Simulation summary

B1 YN was studied in hybrid DFT (HSE06), where its volume equals 14.5 Å³/atom. In the lab, it shows a volume of 14.65 Å³/atom (diffraction).
Sr2MnReSi2 (space group No. 115) was studied in DFT (PBEsol), where its volume equals 23.3 Å³/atom.
Within hybrid DFT (HSE06), Cs2Rb2Cd4Sb3As (space group No. 107) is found to have a volume of 35.0 Å³/atom.
NaBC (space group No. 194) was studied in r²SCAN+D3(BJ)-ATM, where its volume equals 9.4 Å³/atom.
Within PET-OMat-S+D3(BJ) (machine-learned potential), Bi2Sb2S3Te3 (space group No. 6) is found to have a volume of 29.1 Å³/atom.
Within TM, Ir2AuZn3 (space group No. 10) is found to have a volume of 13.9 Å³/atom.
Na2Cu2ZrS4 (space group No. 12) was studied in MACE-MPA-0 (machine-learned potential), where its volume equals 19.0 Å³/atom.
Within DFT (PBEsol), HfZrTi2C2N2 (space group C2/m) is found to have a volume of 10.9 Å³/atom.
Within HSEsol, Ca2Cu3Al (space group No. 194) is found to have a volume of 18.2 Å³/atom.
Within DFT (r2SCAN), Sb3Te2Se2 (space group C2/m) is found to have a volume of 31.6 Å³/atom.
TiIn3Al4N8 (space group No. 156) was studied in DFT (PBEsol), where its volume equals 12.6 Å³/atom.
K4Au2PBi (space group No. 38) was studied in DFT (r2SCAN), where its volume equals 32.2 Å³/atom.
PdZn5 (space group No. 38) was studied in DFT (PBEsol), where its volume equals 13.9 Å³/atom.
Within r²SCAN+SOC, SrPtAl3 (space group No. 42) is found to have a volume of 20.7 Å³/atom.
Within SevenNet-0 (machine-learned potential), Sc4RuZn (space group No. 123) (remark: doubtful: it relaxed to a cell whose proportions differ from the given one's by over 8%) is found to have a volume of 19.9 Å³/atom.
Within DFT (r2SCAN), LaPdSn2 (space group Cmcm) is found to have a volume of 25.4 Å³/atom.